DFT results

According to r²SCANh, ordered Mg0.5Cd0.5Se0.5Te0.5 [R3m, rhombohedral] (at 1 GPa) has a calculated band gap of 2.05 eV.

According to HSE06+D3(BJ), CdI2-type silicon disulfide (+2.25% [11-20] uniaxial strain) has a calculated band gap of 1.92 eV.

According to HSE06, AcZn2PN4 [I-42m, tetragonal] (biaxially strained by +2.25% in the (100) plane, cell otherwise fixed) has a calculated band gap of 2.43 eV.

At the LDA level, ordered Cd0.5Zn0.5S0.5Se0.5 [P63mc, hexagonal] shows a calculated band gap of 1.08 eV. As measured, Cd0.5Zn0.5S0.5Se0.5 (wurtzite, P63mc) has a band gap of 2.45 eV (film, 300 K, optical transmission).

According to HSE06, SnHfO3 [P21/m] (on the lattice of PbHfO3) has a calculated band gap of 2.74 eV.

At the LDA level, PdAuZn [I4mm, tetragonal] (+1.5% isotropic strain within the (001) plane) shows a calculated band gap of 0.00 eV.

According to LDA, HfZrBr5Cl [Cm] has a calculated band gap of 0.00 eV.

According to TASK, RaSnF6 [R-3, rhombohedral] has a calculated band gap of 7.93 eV.

According to r²SCAN+D3(BJ), ordered Rb0.5Na0.5Mg0.25Zn0.75As [Fmm2, orthorhombic] (at 3 GPa) has a calculated band gap of 0.94 eV.

According to r²SCAN+D3(BJ)-ATM, ordered In0.8Al0.2As [I-4m2, tetragonal] has a calculated band gap of 0.48 eV.

At the HSE06+D3(BJ) level, ordered Sn0.5Si0.25Ge0.25Se2 [P-1, triclinic] shows a calculated band gap of 0.75 eV.

At the PBE0 level, silver aluminum selenide [P3m1, trigonal] (-0.75% [1-100] uniaxial strain) shows a calculated band gap of 2.55 eV. Experiment gives unstrained AgAlSe2 (chalcopyrite, I-42d) a band gap of 2.55 eV.

At the HSE06 level, Ca2ThTeS3 [Amm2, orthorhombic] shows a calculated band gap of 2.28 eV.

According to evGW0@r²SCAN, Ga2AlAs3 [I-4m2, tetragonal] has a calculated band gap of 1.97 eV.

At the r2SCAN level, CdHg5Se2Te4 [Cm, monoclinic] (at 2 GPa) shows a calculated band gap of 0.00 eV.

According to HISS+SOC, ordered KInSi0.5Ge1.5O6 [P1, triclinic] has a calculated band gap of 5.68 eV.

According to RS-DDH+SOC, InGaF6 [R-3] has a calculated band gap of 9.78 eV.

At the HSE06 level, MgLaCuP2 [P3m1, trigonal] shows a calculated band gap of 1.12 eV.

At the HSE06 level, CaAl [Cmcm, orthorhombic] shows a calculated band gap of 0.00 eV.

According to r²SCAN-L, ScRhAg2 [I4/mmm, tetragonal] has a calculated band gap of 0.00 eV.

At the HSE03 level, ordered AgZn0.5Cd0.5 [I-4m2, tetragonal] (constrained to the Ag2ZnIn lattice) shows a calculated band gap of 0.00 eV.

According to evGW@r²SCAN, α-tin selenide (+1.6% axial strain along [100] at fixed cross-section) has a calculated band gap of 1.06 eV. In experiments on unstrained SnSe (orthorhombic, Pnma), the band gap is 0.9 eV.

At the evGW@r²SCAN level, RbC2N2Br [C2/m, monoclinic] (-0.75% isotropic strain within the (001) plane) shows a calculated band gap of 9.30 eV.

According to PBE0, nickel gallium sulfide [C2/m, monoclinic] (-4.5% [010] uniaxial strain) has a calculated band gap of 2.42 eV. Measurements on unstrained NiGa2S4 (trigonal layered, P-3m1) find an optical gap of 1.5 eV (single crystal, reflectance with Kramers-Kronig analysis).

According to LDA, LaGaSe2 [R-3m, rhombohedral] has a calculated band gap of 0.61 eV.

According to HSE06, RbNa2TaSe4 [I-42m, tetragonal] has a calculated band gap of 2.90 eV.

According to HSE06, Ca2ZnWO6 [I4/m, tetragonal] has a calculated band gap of 4.72 eV.

According to HLE17, Sr3PdAl3Ge2 [P-62m, hexagonal] (constrained to the Ca3PdAl3Ge2 lattice) has a calculated band gap of 0.00 eV.

According to optB88-vdW+U, AuCdAlS3 [Cm, monoclinic] has a calculated band gap of 0.46 eV.

At the HSE06 level, Sr6Se3TeS2 [C2/m, monoclinic] shows a calculated band gap of 2.96 eV.

At the HSEsol+SOC level, ordered Hf0.5Ti0.5NiSi4 [P2/m, monoclinic] shows a calculated band gap of 0.00 eV.

At the optB88-vdW level, InHf4N4 [I4/m, tetragonal] shows a calculated band gap of 0.00 eV.